DFT results

PET-OMat-S (machine-learned potential) predicts that FeTiLa2O6 in Fm-3m, cubic has a cell volume per atom of 12.0 A^3/atom.

GFN1-xTB (tight binding) gives Pt in Fm-3m, cubic a cell volume per atom of 17.3 A^3/atom. As measured, it has a volume of 15.09 Å³/atom (diffraction).

r²SCAN gives ordered Ga0.5Al0.5P in P-4m2, tetragonal a cell volume per atom of 20.4 A^3/atom.

MACE-MPA-0 (machine-learned potential) gives orthorhombic PtSi in Pnma a cell volume per atom of 15.2 A^3/atom. When it is measured, the volume is 14.95 Å³/atom (diffraction).

MACE-MPA-0+D3(BJ) (machine-learned potential) gives LaSc4InN6 in C2/m a cell volume per atom of 12.6 A^3/atom.

PET-OMat-S+D3(BJ) (machine-learned potential) predicts that 1T-HfS2 in P-3m1, trigonal (+0.8% biaxial strain parallel to (0001)) has a cell volume per atom of 21.8 A^3/atom.

AM05 gives Zn3Be2S3Se2 in R3m, rhombohedral a cell volume per atom of 18.4 A^3/atom.

PBEsol gives LaTi2ScO6 in Cm a cell volume per atom of 12.0 A^3/atom.

PET-OMat-S (machine-learned potential) predicts that InZnPdCo in F-43m, cubic (external pressure of 4 GPa) has a cell volume per atom of 15.0 A^3/atom.

LDA predicts that ordered Sc0.5Ga0.5N in P3m1, trigonal has a cell volume per atom of 12.4 A^3/atom.

PET-OMat-S (machine-learned potential) predicts that WTaAs2 in Pmm2, orthorhombic has a cell volume per atom of 17.0 A^3/atom.

LDA gives In3PAsSb in Imm2 a cell volume per atom of 28.3 A^3/atom.